We ran DFT-PBE on orthorhombic La<sub>3</sub>Si<sub>2</sub>N<sub>3</sub>O<sub>4</sub> (space group Immm) (+0.75% biaxial strain in the (001) plane) and found that its calculated band gap is 1.13 eV.
When NaNbSeS (space group P-6m2) (-2.25% uniaxial strain along [0001]) is calculated with PBE+rVV10L, the calculated band gap is 0.62 eV.
We ran AM05 on SnSi4Ge5 (space group R3m) (-1.5% biaxial strain in the (10-10) plane, other dimensions held) and found that its calculated band gap is 0.00 eV.
We ran HSE06@PBE on α-gallia (space group R-3c) (-1.5% biaxial strain in the (0001) plane) and found that its calculated band gap is 4.64 eV. Measurements on unstrained Ga2O3 (α, corundum, R-3c) find a band gap of 5.1 eV.
We ran DFT-r2SCAN on cubic SnSrTiZrO<sub>6</sub> (space group F-43m) and found that its calculated band gap is 2.65 eV.
When trigonal antimony triiodide is calculated with HSE06@PBE, the calculated band gap is 2.57 eV. In experiments on SbI3 (R-3), the band gap is 2.3 eV.
We ran DFT-PBE on Sn2NO (space group R-3m) and found that its calculated band gap is 0.00 eV.
We ran PBE0 on orthorhombic Ca<sub>5</sub>Ga<sub>2</sub>As<sub>6</sub> (space group Pbam) and found that its calculated band gap is 1.47 eV.
We ran DFT-PBE on trigonal Ni<sub>2</sub>In<sub>3</sub> (space group P-3m1) (at 16 GPa) and found that its calculated band gap is 0.00 eV.
We ran HSE06@PBE on cubic zinc telluride (ZnTe) (space group F-43m) (+1% biaxial strain in the (001) plane, other dimensions held) and found that its calculated band gap is 1.77 eV. As measured, unstrained ZnTe (cubic, F-43m) has a band gap of 2.26 eV (300 K).
We ran DFT-PBEsol on a free-standing 2D crystal of ZnSnBr<sub>6</sub> (+1% biaxial strain in its plane) and found that its calculated band gap is 2.09 eV.
We ran PBE0 on tetragonal KBiSn<sub>2</sub>O<sub>6</sub> (space group P4/mmm) and found that its calculated band gap is 4.07 eV.
We ran rev-vdW-DF2 on monoclinic Pb<sub>3</sub>GeO<sub>4</sub> (space group Cm) (at 3 GPa) and found that its calculated band gap is 1.44 eV.
When rhombohedral Ga<sub>4</sub>AlAs<sub>2</sub>Sb<sub>3</sub> (space group R3m) is calculated with vdW-DF-cx, the calculated band gap is 0.00 eV.
We ran DFT-PBEsol on trigonal La<sub>2</sub>YLuO<sub>6</sub> (space group P3m1) (-3% biaxial strain in the (0001) plane) and found that its calculated band gap is 3.28 eV.
When trigonal Cu<sub>2</sub>AlGaO<sub>4</sub> (space group P-3m1) is calculated with DFT (LDA), the calculated band gap is 1.39 eV. In the lab, CuAl0.5Ga0.5O2 (alloy, R-3m) shows a band gap of 2.84 eV (optical absorption).
When rhombohedral Au<sub>2</sub>In<sub>3</sub>Sn (space group R3m) (+1.5% uniaxial strain along [1-100]) is calculated with WC, the calculated band gap is 0.00 eV.
When a free-standing 2D crystal of gallium(II) selenide (GaSe) is calculated with DFT-HSE06, the calculated band gap is 2.70 eV.
We ran WC on MnCoB2 (space group Pmn21) (+2.4% uniaxial strain along [001]) and found that its calculated band gap is 0.00 eV.
When hexagonal WMoTe<sub>4</sub> (space group P-6m2) (at 6 GPa) is calculated with HSE06@PBE, the calculated band gap is 0.74 eV.
When Ti9Nb (space group P-6m2) (+3% uniaxial strain along [0001], other dimensions held) is calculated with DFT-PBEsol, the calculated band gap is 0.00 eV. As measured, unstrained Nb0.1Ti0.9 (alloy) has a band gap of 0 eV (a metal, no gap).
When Li8PbO6 (space group R-3) (+1.6% uniaxial strain along [0001], other dimensions held) is calculated with WC, the calculated band gap is 2.37 eV.
We ran GW (G₀W₀@PBE) on 3C-silicon carbide (space group F-43m) (+1.2% uniaxial strain along [001]) and found that its calculated band gap is 2.08 eV. In experiments on unstrained SiC (F-43m), the band gap is 2.3 eV.
When inverse spinel magnesium orthostannate (space group Imma) is calculated with HSE06@PBE, the calculated band gap is 4.17 eV.
We ran GW (G₀W₀@PBE) on Si2N2O (space group Cmc21) (-1% uniaxial strain along [100]) and found that its calculated band gap is 7.04 eV.
When monoclinic ZnSn<sub>5</sub>O<sub>6</sub> (space group Cm) is calculated with HSE06@PBE, the calculated band gap is 1.73 eV.
We ran B3PW91 on zinc-blende aluminum nitride (+1.5% uniaxial strain along [111]) and found that its calculated band gap is 4.90 eV. When unstrained AlN (zincblende, F-43m) is measured, the band gap is 5.4 eV (indirect).
We ran DFT-PBEsol on cubic Au<sub>2</sub>Na (space group Fd-3m) and found that its calculated band gap is 0.00 eV.
When hexagonal stannic oxide (SnO<sub>2</sub>) (space group P6<sub>3</sub>22) is calculated with HSE06@PBE, the calculated band gap is 3.78 eV. Experimentally, SnO2 (rutile, P42/mnm) has a band gap of 3.8 eV (powder, UV-vis-NIR diffuse reflectance).
When MgCdZn4O6 (space group P3m1) (+0.5% uniaxial strain along [1-100]) is calculated with HSE06@PBE, the calculated band gap is 1.79 eV.
We ran DFT-r2SCAN on trigonal Y<sub>3</sub>Sc<sub>2</sub>AlN<sub>6</sub> (space group P3m1) (-3% biaxial strain in the (0001) plane) and found that its calculated band gap is 0.50 eV.
When half-Heusler lithium zinc nitride is calculated with GW (G₀W₀@LDA), the calculated band gap is 1.69 eV. Experimentally, it has a band gap of 1.91 eV (at an unstated temperature).